triclinic GaInS3TeZn [No. 1] by r²SCAN + SOC → r2SCAN band gap with spin-orbit coupling 1.89 eV
triclinic C19H14IN [No. 2] by r²SCAN + SOC → r2SCAN band gap with spin-orbit coupling 2.42 eV
Li3IBr2 [Cc] by r²SCAN + SOC → r2SCAN band gap with spin-orbit coupling 4.91 eV
tetragonal Br6CuIK2 [No. 139] by r²SCAN + SOC → r2SCAN band gap with spin-orbit coupling 0.15 eV
monoclinic Cl4LiRbSn [No. 11] by r²SCAN + SOC → r2SCAN band gap with spin-orbit coupling 3.77 eV
hexagonal Ge3KO9Ta [No. 188] by r²SCAN + SOC → r2SCAN band gap with spin-orbit coupling 4.38 eV
monoclinic Al2O5Si [No. 6] by r²SCAN + SOC → r2SCAN band gap with spin-orbit coupling 5.08 eV; vs measured: Al2O5Si (Pnma): band gap = 9.1 eV (single crystal, XPS valence edge plus core-level electron energy loss onset)
monoclinic C2H5N9O [No. 14] by r²SCAN + SOC → r2SCAN band gap with spin-orbit coupling 4.16 eV
triclinic La4SSe7 [No. 1] by r²SCAN + SOC → r2SCAN band gap with spin-orbit coupling 0.35 eV
rhombohedral Cu3Na2P2Rb [No. 166] by r²SCAN + SOC → r2SCAN band gap with spin-orbit coupling 0.68 eV
Tl4V2O7 [P-3m1] by r²SCAN + SOC → r2SCAN band gap with spin-orbit coupling 2.48 eV
rhombohedral Ba2ISb [No. 166] by r²SCAN + SOC → r2SCAN band gap with spin-orbit coupling 1.08 eV
C5H6Cl2HgI2N2 [P-1] by r²SCAN + SOC → r2SCAN band gap with spin-orbit coupling 3.26 eV
monoclinic GeLi2Se4Zn [No. 7] by r²SCAN + SOC → r2SCAN band gap with spin-orbit coupling 2.19 eV; vs measured: band gap = 2.5 eV (monoclinic, approximate value)
monoclinic BiNO5Sr [No. 8] by r²SCAN + SOC → r2SCAN band gap with spin-orbit coupling 2.39 eV
monoclinic Cu2GeS3TeZn [No. 8] by r²SCAN + SOC → r2SCAN band gap with spin-orbit coupling 0.43 eV